Computed values

compound	symmetry	system	functional	remark	result	experimental value
CdHgSSe	R3m	(11-20) slab, 6.4 Å film	DFT-PBEsol	-	mean distance to the nearest neighbour 2.517 Å; distance between the film's outermost nuclei 4.667 Å; shortest distance between two atoms 2.468 Å	-
BaPbTi₂O₆	I4mm	substitutional Sb impurity at the Pb site, 1 in 4	DFT-PBEsol	-	lattice constant a 5.569 Å; lattice constant c 8.233 Å; mean distance from the doped site to its 8 nearest neighbours 2.557 Å; change in volume per atom 0.646 %	-
fergusonite YNbO4	C2/c	-	PET-OMAD-S+D3(BJ) (machine-learned potential)	-	volume 11.8 Å³ per atom	volume = 12.22 Å³/atom (diffraction)
InSb	-	(110) slab, 9.4 Å film	DFT-PBE	-	surface energy 0.35 J/m²	-
rock-salt CaSe	Fm-3m	-	DFT-r2SCAN	doubtful: it includes the strain energy of another functional's geometry	energy of formation -2.31 eV per atom	formation enthalpy = -383.1 kJ/mol (powder, 298.15 K, aqueous solution calorimetry)
wurtzite CdSe	P6₃mc	(10-10) slab, 18.7 Å film	DFT-PBEsol	-	mean distance to the nearest neighbour 2.601 Å; distance between the film's outermost nuclei 16.61 Å; shortest distance between two atoms 2.516 Å	-
Ga2BAsSb2	Imm2	(100) surface, 4.0 Å film	PBE+D3(BJ)	-	electron affinity 3.90 eV	-
In₃GaSbP₃	R3m	-	DFT-r2SCAN	-	energy of formation -0.30 eV per atom	-
TiSi	-	film with its surfaces parallel to the (010) planes, about 7 Å thick, with Cu for the outermost Si	DFT-PBEsol	-	theoretical band gap 0.00 eV	-
Mn₂NiZn	P4/mmm	(110) slab, 8.3 Å film	DFT-PBE	-	work function 4.40 eV	-
BiAs₃Al₄O₁₂	R3m	-	PBE0@PBE	-	theoretical band gap 5.77 eV	-
Li4Cd2SnPd	P4/mmm	-	DFT-PBEsol	-	density 6.102 g/cm³; mean distance to the nearest neighbour 2.734 Å; mean distance from Pd to its 8 nearest neighbours 2.704 Å; mean distance from Sn to its 8 nearest neighbours 2.827 Å	-
Si₃Ge₂Sn	P3m1	(11-20) slab, 8.1 Å film, hydrogen-capped	DFT (LDA)	doubtful: it includes the strain energy of another functional's geometry	surface energy relative to the bulk and H2 molecules 0.053 J/m²	-
In₄Al₂As₅Sb	P1	substitutional Ge impurity at the Al site (site 1 of 2), 1 in 4	DFT-PBEsol	-	theoretical gap between filled and empty levels 0.000 eV	-
HgZn₅S₃Se₃	P3m1	-	HSE06@PBE	-	theoretical widest gap near the Fermi level 1.848 eV; theoretical gap between filled and empty levels 1.848 eV	-
CuCrS₂	R3m	-	vdW-DF2	-	theoretical band gap 0.42 eV	CuCrS2 (R3m): band gap = 0.83 eV (nanostructure, UV-vis-NIR absorption)
ZrSiC₂	R3m	-	HSE06@PBE	-	theoretical widest gap near the Fermi level 1.830 eV; theoretical gap between filled and empty levels 1.830 eV	-
sphalerite (ZnS)	-	(110) slab, 15.1 Å film	DFT-PBEsol	-	mean distance to the nearest neighbour 2.290 Å; distance between the film's outermost nuclei 13.56 Å; shortest distance between two atoms 2.247 Å	-
V₂MoO₈	-	nanosheet	PW91	doubtful: it includes the strain energy of another functional's geometry	energy of formation -2.15 eV per atom	-
NbTi3O8	Cmmm	neutral O vacancy (site 2 of 3), 24-atom cell, from the pure elements	SevenNet-l3i5 (machine-learned potential)	-	defect formation energy 5.06 eV	-
FeB-type ZrSi	-	-	optB88-vdW	-	theoretical band gap 0.00 eV	band gap = 0 eV (B27, metallic, no gap)
Cs₂PtH₆	Fm-3m	(110) slab, 6.3 Å film	PET-OMat-S (machine-learned potential)	-	surface energy 0.14 J/m²	-
ScInAl₂N₄	P3m1	(11-20) slab, 5.0 Å film	r²SCAN+D3(BJ)	-	surface energy 1.96 J/m²	-
KLiSe	P4/nmm	-	DFT-PBEsol	-	theoretical widest gap near the Fermi level 2.588 eV; theoretical gap between filled and empty levels 2.588 eV	-